Within r2SCAN, lautite (CuAsS) (Pnma) is found to have a lattice parameter along the a axis of 11.34 Å, a b-axis lattice constant of 3.770 Å, a lattice parameter c of 5.409 Å, a volumetric mass density of 4.899 g/cm³, an average nearest-neighbor distance ⟨dNN⟩ of 2.270 Å and a Cu–neighbour distance averaged over the 4 closest atoms of 2.308 Å. Experiment gives CuAsS (Pnma) a = 11.356, b = 3.754, c = 5.453 Å (diffraction, on the paper's own axes). Experiment gives CuAsS (lautite, Pna21) a density of 4.9 g/cm³. Within LDA, MgCdTe2 (P-6m2) (2 + 2 superlattice) is found to have an average volume per atom of 25.8 Å³ per atom. Within SCAN, W2RuAg (P4/mmm) is found to have an electronic DOS in a window of about ±0.4 eV centered on the Fermi energy of 0.551 states/eV per atom. FeZr3Hf3Se2 (P-62m) (superlattice with a 1 + 1 repeat) was studied in MACE-MPA-0 (machine-learned potential), where its bulk elastic modulus equals 140 GPa. PtNiNb (Pmmn) (superlattice with a 2 + 2 repeat) was studied in PBEsol, where its electronic DOS in a window of about ±0.4 eV centered on the Fermi energy equals 0.683 states/eV per atom. TiO2 (titanium dioxide) (I4_1/amd) was studied in HSE06, where its calculated E_gap equals 4.98 eV. In experiments on TiO2 (phase not stated), the band gap is 3.0 eV (298 K). CuNi (P-6m2) (3 + 3 superlattice) was studied in vdW-DF, where its calculated E_gap equals 0.00 eV. BiIn2Ni2Co2Sb (Pm) (superlattice with a 1 + 1 repeat) was studied in PBEsol, where its average volume per atom equals 17.1 Å³ per atom. RuOsN4 (P2/m) (superlattice with a 1 + 1 repeat) was studied in PBEsol+SOC, where its electronic DOS in a window of about ±0.4 eV centered on the Fermi energy equals 0.448 states/eV per atom. Within r2SCAN, GaTi2Sc2Ge (P4/nmm) (superlattice with a 2 + 2 repeat) is found to have an electronic DOS in a window of about ±0.4 eV centered on the Fermi energy of 0.855 states/eV per atom. Zn2FeMnZr4 (P4/mmm) (superlattice with a 1 + 1 repeat) was studied in SevenNet-l3i5 (machine-learned potential), where its average volume per atom equals 17.7 Å³ per atom. Within HSE06+BSE, Zn2HfSnO6 (R3) (2 + 2 superlattice) is found to have an index of refraction at 589 nm (excitons included) of 2.050. Within RPA@r2SCAN, Cu3Li (I4/mmm) is found to have a formation energy per atom of -0.02 eV atom⁻¹. Within mTASK, AgInAu8La2 (P-4m2) (superlattice with a 2 + 2 repeat) is found to have an electronic DOS in a window of about ±0.4 eV centered on the Fermi energy of 0.379 states/eV per atom. Within HSE06, Ga2Se2Te (I4_1md) is found to have an onset energy of strong light absorption (abs. coeff. 10/μm) of 3.390 eV, a power reflection coefficient at 589 nm of 20.48 %, a n(589 nm) of 2.653, an absorption index k at 589 nm of 0.000, a n(193 nm) of 2.299 and an absorption index k at 193 nm of 2.083. Ba4GeP (P4/mmm) was studied in WC, where its electronic DOS in a window of about ±0.4 eV centered on the Fermi energy equals 0.640 states/eV per atom. Within r2SCAN, HoOH (F-43m) is found to have a formation energy per atom of -2.56 eV atom⁻¹. beta-CuCNS (R3m) was studied in revTPSS (remark: doubtful: it includes the strain energy of another functional's geometry), where its formation energy per atom equals 0.24 eV atom⁻¹. Ti4CdAu (P4/mmm) (1 + 1 superlattice) was studied in r2SCAN+rVV10, where its electronic DOS in a window of about ±0.4 eV centered on the Fermi energy equals 0.761 states/eV per atom. IrErGe3 (I4mm) was studied in BEEF-vdW, where its formation energy per atom equals -0.51 eV atom⁻¹. Within PBEsol, ordered Ba0.5Ca0.5O2 (Cmmm) (superlattice with a 1 + 1 repeat) is found to have an average volume per atom of 14.3 Å³ per atom. Within HSE06, PbSnSb2O4ICl (Amm2) (superlattice with a 1 + 1 repeat) is found to have a calculated E_gap of 2.59 eV. Within SCAN+rVV10, CuZr2AsP (P3m1) (superlattice with a 2 + 2 repeat) is found to have an electronic DOS in a window of about ±0.4 eV centered on the Fermi energy of 0.408 states/eV per atom. Within PBEsol, Cu2Cs3I (P4/mmm) is found to have a formation energy per atom of -0.20 eV atom⁻¹.